First-principles data

Within rVV10, FeGe(OH)$_{6}$ (P1, #1) is found to have a calculated band-gap energy of 0.4 eV.

As measured, MnPt (P4/mmm) has a = 2.726, c = 3.712 Å (diffraction). Within revPBE, MnPt (P4/mmm) is found to have an a of 2.831 Å and a unit-cell parameter c of 3.728 Å.

Within HSEsol, EuBiW$_{2}$O$_{9}$ (Pnma, #62) is found to have a net magnetic moment μ of 0.5 μB per atom.

Measurements on OsB2 (Pmmn) find a Young's modulus of 410 GPa (polycrystal, nanoindentation). Within PBE0, orthorhombic osmium diboride is found to have a G$_{iso}$ of 183 GPa, an effective isotropic Young modulus Y of 466 GPa, a ν$_{iso}$ of 0.272, a C$_{11}$ of 625 GPa, a C$_{12}$ of 179 GPa and a C$_{13}$ of 126 GPa.

Experimentally, Cu3Sn (Cmcm) has a = 5.52, b = 47.79, c = 4.333 Å (293 K, diffraction, on the paper's own axes). long-period superstructure ε-Cu$_{3}$Sn was studied in r2SCAN+D3, where its a equals 5.437 Å, its unit-cell parameter b equals 47.376 Å and its unit-cell parameter c equals 4.253 Å.

In experiments on Mn15Si26 (I-42d), the volume is 12.18 Å³/atom (diffraction). Nowotny chimney-ladder Mn$_{15}$Si$_{26}$ was studied in revPBE, where its V/N equals 12 Å^3/atom.

As measured, RbI (Fm-3m) has a band gap of 6.1 eV (rocksalt). Within r2SCAN meta-GGA, rock-salt RbI (Fm-3m) is found to have a calculated minimum direct band gap of 4.44 eV.

beta-HfB$_{2}$O$_{5}$ was studied in LAK, where its V/N equals 9 Å^3/atom.

Within LC-ωPBE, Rb2Zn3(SeO3)4 (P21/c) (on the r2SCAN structure) is found to have a calculated band-gap energy of 11.1 eV.

Experimentally, LiCrGe2O6 (P21/c) has a volume of 10.79 Å³/atom (295 K, diffraction). clinopyroxene LiCrGe$_{2}$O$_{6}$ (P2$_{1}$/c, #14) was studied in r2SCAN meta-GGA, where its V/N equals 11 Å^3/atom.

defect chalcopyrite mercury indium selenide was studied in optB86b-vdW, where its ΔE$_{f}$ equals -0.4 eV per atom.

In the lab, CoAs3 (Im-3) shows a volume of 17.26 Å³/atom (diffraction). Within optB88-vdW, skutterudite cobalt triarsenide (Im-3, #204) is found to have a V/N of 18 Å^3/atom.

TiCl4 (P21/c) was studied in PBE0, where its calculated band-gap energy equals 5.8 eV.

Experiment gives AgGaS2 (I-42d) a = 5.755, c = 10.28 Å (chalcopyrite, 298 K). chalcopyrite AGS (I-42d, #122) was studied in AM05, where its a equals 5.666 Å and its unit-cell parameter c equals 10.535 Å.

Within r2SCAN+D4, Bi$_{3}$O$_{4}$Cl (C2/c, #15) is found to have an a of 19.303 Å, a unit-cell parameter b of 5.663 Å, a unit-cell parameter c of 5.697 Å and a crystallographic angle β of 105.81 degrees.

When Sr2(VO)3(SeO3)5 (Pnma) is measured, the volume is 14.57 Å³/atom (293 K, diffraction). Within r2SCAN+rVV10, Sr2(VO)3(SeO3)5 (Pnma) is found to have a V/N of 14 Å^3/atom.

Experiment gives LaCuO2 (R-3m) a highest zone-centre phonon of 652 cm⁻¹ (3-layer polytype, powder, Raman). delafossite LaCuO$_{2}$ (R-3m, #166) was studied in BLYP (remark: without LO-TO splitting), where its top zone-centre optical mode equals 604 cm-1.

Within r2SCAN0, BiMg2VO6 (Pnma) is found to have a static dielectric constant of 11.

In experiments on CeC2 (I4/mmm), the formation enthalpy is -97.1 kJ/mol (tetragonal, 298 K). tetragonal CeC2 (I4/mmm) was studied in LAK, where its ΔE$_{f}$ equals -0.3 eV per atom.

Experiment gives LaFeO3 (Pnma) a = 5.56, b = 7.851, c = 5.555 Å (295 K, powder XRD, on the paper's own axes). Within r2SCAN+rVV10, lanthanum orthoferrite (LaFeO$_{3}$) is found to have an a of 5.552 Å, a unit-cell parameter b of 7.826 Å and a unit-cell parameter c of 5.534 Å.

Within PBEsol, harmonic, on the crystal relaxed again in that, scheelite-type strontium molybdate (I4$_{1}$/a, #88) is found to have a highest zone-center phonon frequency with LO-TO splitting of 903 cm-1.

In the lab, Co3O4 (Fd-3m) shows a formation enthalpy of -891 kJ/mol. Within MS2, spinel tricobalt tetraoxide is found to have a ΔE$_{f}$ of -1.5 eV per atom.

In the lab, Bi2Fe4O9 (Pbam) shows an optical gap of 2.13 eV (mullite-type, powder, direct transition, calcined above 873 K, diffuse reflectance). Bi2Fe4O9 (Pbam) was studied in HSEsol, where its calculated band-gap energy equals 3.5 eV.

Experimentally, CuCrO2 (R-3m) has a formation enthalpy of -670.8 kJ/mol (delafossite 3R, powder, 298 K, third-law analysis of literature emf data with measured heat capacity). CuCrO2 (R-3m) was studied in RPBE, where its ΔE$_{f}$ equals -1.3 eV per atom.